Formula & Space group & Case & experiment & Method & Remark & Result \\
\hline
PtPd7Mg4 & P-1, #2 & - & - & r2SCAN & - & palladium 4d density of states at the Fermi energy per eV per palladium atom 0.34; platinum 5d density of states at the Fermi energy per eV per platinum atom 0.47 \\
CaSnO3 & P21/c & - & - & r2SCAN + SOC & - & valence-band spin-splitting energy 0.00 meV; valence-band spin-splitting coefficient α 0.00 eV Å; energy separation of the spin-split conduction bands 0.00 meV; conduction-band spin-splitting coefficient α 0.00 eV Å \\
CdInPuCl6 & P-31c & - & - & r2SCAN+U & - & magnetic moment on the plutonium atom 4.73 Bohr magnetons \\
VTaAlO6 & P42nm, #102 & - & - & HSE06 & - & largest absolute integrated magnetization in any V atomic sphere 0.81 Bohr magnetons \\
BiAgOSe & P4/nmm, #129 & - & band gap 0.96 eV (powder, optical characterization) & HSE06 & - & computed min. direct gap 1.36 eV; computed band gap including spin-orbit coupling 0.88 eV; computed min. direct gap (incl. SOC) 1.00 eV \\
α-Mg4B2S6O25 & - & - & - & r2SCAN & - & ΔE(VB1–VB2) 0.00 eV \\
ScLiNa2Br6 & R3, #146 & - & - & r2SCAN + SOC & - & valence-band spin-splitting energy 0.00 meV; energy separation of the spin-split conduction bands 0.00 meV \\
tetragonal germanium phosphide & I4mm, #107 & - & - & r2SCAN & - & germanium 4s density of states at the Fermi energy per eV per germanium atom 0.081; germanium 4p density of states at the Fermi energy per eV per germanium atom 0.14; phosphorus 3p density of states at the Fermi energy per eV per phosphorus atom 0.13 \\
Mo2W3V2 & C2/m, #12 & - & - & r2SCAN & - & Fermi-level DOS including spin-orbit effects 0.46 per eV per atom \\
PtTe2 & P63mc & - & - & r2SCAN+rVV10 & - & 5d orbital population per Pt atom (occupied states) 8.7; occupied Pt 5d band center relative to the Fermi level -4.47 eV; 5s orbital population per Te atom (occupied states) 1.9; occupied Te 5s band center relative to the Fermi level -12.07 eV; 5p orbital population per Te atom (occupied states) 4.1; occupied Te 5p band center relative to the Fermi level -3.82 eV \\
IrSrCl6 & C2/c, #15 & - & - & r2SCAN+rVV10 & - & average Sr Bader charge 1.65 e; average Ir Bader charge 1.21 e; average Cl Bader charge -0.48 e \\
Sn2Pd2ScYLi2 & P-4m2, #115 & - & - & r2SCAN & - & conduction-band effective mass parallel to the ab plane 0.39 m0; me*[001] 2.1 m0 \\
scandium tellurate (Sc2TeO6) & P42/mnm, #136 & - & - & r2SCAN & - & shear modulus of elasticity 96.3 GPa; Young's modulus 247 GPa; ν 0.28; mass density 4.90 g/cm^3; modulus of hydrostatic compression 188 GPa; universal anisotropic index 1.2 \\
C26H30O19 & C2 & - & - & HSE06 & - & computed bandgap energy 3.7 eV \\
FeBa2As2O6 & C2/m, #12 & - & - & HSE06 & - & computed bandgap energy 3.0 eV \\
WRb2Br5Cl & Fmm2, #42 & - & - & HSE06 & - & largest absolute integrated magnetization in any W atomic sphere 1.21 Bohr magnetons \\
Bi2In8Rh & Cm, #8 & - & - & r2SCAN & - & rhodium 4d density of states at the Fermi energy per eV per rhodium atom 0.49; indium 5s density of states at the Fermi energy per eV per indium atom 0.12; indium 5p density of states at the Fermi energy per eV per indium atom 0.30; bismuth 6s density of states at the Fermi energy per eV per bismuth atom 0.048; bismuth 6p density of states at the Fermi energy per eV per bismuth atom 0.49 \\
CeHg2 & P6/mmm & - & - & r2SCAN & - & formation energy -0.5 eV atom⁻¹ \\
BeAm2Si2O7 & P-421m & - & - & r2SCAN shifted to the HSE06 gap & - & computed excess of the optical onset over the energy gap 0.35 eV; direct absorption edge (α = 10 μm⁻¹) 2.78 eV; coefficient of direct absorption for 589 nm light 1.6 per μm; maximum theoretical PV efficiency for a 0.5-micrometer-thick absorber (direct absorption only) 19.7 % \\
Ti2AlCs3O7 & C2/c, #15 & - & - & r2SCAN & - & dNN(Ti–O) 1.73 Å; dNN(Al–O) 1.76 Å; dNN(Cs–O) 2.96 Å \\
Rb3LaAc2Te6 & C2/m & - & - & r2SCAN+rVV10 shifted to the HSE06 gap & - & computed excess of the optical onset over the energy gap 0.42 eV; direct absorption edge (α = 10 μm⁻¹) 2.98 eV; coefficient of direct absorption for 589 nm light 0.00 per μm; maximum theoretical PV efficiency for a 0.5-micrometer-thick absorber (direct absorption only) 5.3 % \\
SnNiHf10Sb4 & I422, #97 & - & - & r2SCAN & - & volume-normalized absorption cross section of a small nanosphere in water (400–700 nm) 17 μm²/μm³; volume-normalized absorption cross section of a small nanosphere in water (700–1350 nm) 5.4 μm²/μm³ \\
Cr8FeZn3S16 & R3m, #160 & - & - & HSE06 & - & computed bandgap energy 1.9 eV \\
Ca2Ir3Sn & R-3m & - & - & r2SCAN & - & Im ε_inter at ħω = 0.5 eV 85; Im ε_inter at ħω = 0.75 eV 76; Im ε_inter at ħω = 1 eV 45; Im ε_inter at ħω = 1.25 eV 50; Im ε_inter at ħω = 1.5 eV 34; Im ε_inter at ħω = 2 eV 18 \\
LiSbSeS & Cc, #9 & - & - & r2SCAN & - & b-axis hole effective mass 0.072 m0; hole eff. mass (c direction) 0.17 m0; effective mass of holes normal to the (100) plane 1.5 m0 \\
Zr2Hf3CaN6 & C2/m, #12 & - & - & r2SCAN & - & Fermi-level density of states 0.19 per eV per atom \\
Mg2BaRb3Cl9 & P-3m1, #164 & - & - & r2SCAN+rVV10 shifted to the HSE06 gap & - & direct absorption edge (α = 1 μm⁻¹) 6.36 eV; computed excess of the optical onset over the energy gap 0.40 eV; direct absorption edge (α = 10 μm⁻¹) 7.19 eV; coefficient of direct absorption for 589 nm light 0.00 per μm; maximum theoretical PV efficiency for a 0.5-micrometer-thick absorber (direct absorption only) 0.0 % \\
SnZnCu & F-43m, #216 & 119Sn Mössbauer parameters & - & r2SCAN & - & Sn isomer shift δ (vs. CaSnO3 or SnO2) 1.91 mm/s; Sn quadrupole splitting 0.00 mm/s \\
SnBa2TeS5 & Cmc21, #36 & 119Sn Mössbauer parameters & - & r2SCAN+rVV10 & - & Sn isomer shift δ (vs. CaSnO3 or SnO2) 2.03 mm/s; Sn quadrupole splitting 0.72 mm/s; electric field gradient (EFG) Vzz at tin nuclei -7.85 ×10²¹ V/m²; EFG asymmetry parameter η at the Sn site 0.83 \\
Y2MgHfO6 & R3 & - & - & r2SCAN shifted to the HSE06 gap & - & long-wavelength refractive index 1.92; clamped-ion dielectric permittivity ε(∞) 3.71; 589 nm refractive index 1.95; optical birefringence (λ → ∞) 0.043; birefringence at a wavelength of 589 nm 0.046; Abbe number 47 \\
C11H13Br2N3Ni & P-1, #2 & - & - & r2SCAN+rVV10 & - & energy above the convex hull 192 meV atom⁻¹; E_coh 4.70 eV atom⁻¹; mass density 2.16 g/cm^3 \\
Y6Te3Se2 & R-3m & - & - & r2SCAN+rVV10 & metallic, and in good metals electrons carry most of the heat & bulk/shear modulus ratio 2.00; longitudinal speed of sound 4.41 km s⁻¹; S-wave velocity VS 2.42 km s⁻¹; vm 2.69 km s⁻¹; ΘD 265 K; minimum lattice thermal conductivity 0.56 W m⁻¹ K⁻¹ \\